MoV8Hf3 in Cm, neutral Hf vacancy (next to 3 Hf, 1 Mo and 12 V), 36-atom supercell, elemental reference states by r2SCAN -> energy of formation 4.1 eV
Zr5C4N in Immm, (0 1 0) slab, slab thickness = 9.3 Å by LDA -> work function 3.8 eV
W3Nb4, thin film exposing the (0001) face, approx. thickness: 13 Å, orientation: {111} (parent cubic basis), substitution: Cr for outermost W by PBEsol (remark: doubtful) -> density of electronic states g(E) within roughly 0.2 eV on either side of the Fermi level 0.918 states/eV per atom
RuFe8Si15 in I4mm by PBEsol -> density of electronic states g(E) within roughly 0.4 eV on either side of the Fermi level 0.457 states/eV per atom
AlIn3N3P in P3m1 by LDA -> density of electronic states g(E) within roughly 0.4 eV on either side of the Fermi level 0.095 states/eV per atom
IrCuS2 in C2/m, (0 0 1) slab, slab thickness = 12.2 Å by HSE06 -> calculated minimum vertical band gap 1.618 eV
Rh2V3Ta3 in R32 by PBEsol -> min. optical phonon freq. at Γ (imag. as negative) 101.6 1/cm
Ni2LiIO6 in R3, neutral Ni vacancy (site 1 of 2), 40-atom supercell by HSE06 -> calculated widest band gap in the vicinity of the Fermi level 2.269 eV, calculated HOMO-LUMO energy gap ΔE_HL 0.000 eV, total magnetic moment per cell 0.000 μ_B, largest atomic spin magnetic moment 1.732 μ_B
ordered CdS0.5Se0.5 in P-1, neutral Se vacancy (site 2 of 2), 36-atom supercell, elemental reference states by PBEsol -> energy of formation 1.5 eV
Pd4Pt5FeMg4 in C2/m, close dopant pair by PBEsol -> density of electronic states g(E) within roughly 0.4 eV on either side of the Fermi level 0.581 states/eV per atom, spin polarisation in the vicinity of the Fermi level -21.35 %, total magnetic moment per cell 7.058 μ_B, largest atomic spin magnetic moment 3.027 μ_B, pair binding energy (negative = bound) 0.146 eV
RuCo2Ni3Al6 in Pmm2 by HSE06 -> ΔH_f -0.7 eV atom⁻¹
Al2In4P5As in Cm by PBEsol -> calculated widest band gap in the vicinity of the Fermi level 1.097 eV, calculated HOMO-LUMO energy gap ΔE_HL 1.097 eV
AlMn5 in Cmmm, (1 0 0) slab, slab thickness = 3.9 Å by r2SCAN -> total magnetic moment per atom 2.8 μB per atom
anticotunnite Mg2Si, (0 0 1) slab, slab thickness = 16.0 Å by HSE06 -> calculated bandgap 0.0 eV [experiment: bulk Mg2Si (Fm-3m): band gap 0.78 eV (optical indirect gap)]
AlNiCoFe in F-43m, neutral Ni-on-Al antisite defect, 32-atom supercell, elemental reference states by HSE06 (remark: doubtful: it includes the strain energy of another functional's geometry) -> energy of formation 1.4 eV
MnAgAl2 in P4/mmm, (110) surface, 3.9 Å film by r2SCAN -> spin polarisation in the vicinity of the Fermi level -25.07 %, largest atomic spin magnetic moment 3.860 μ_B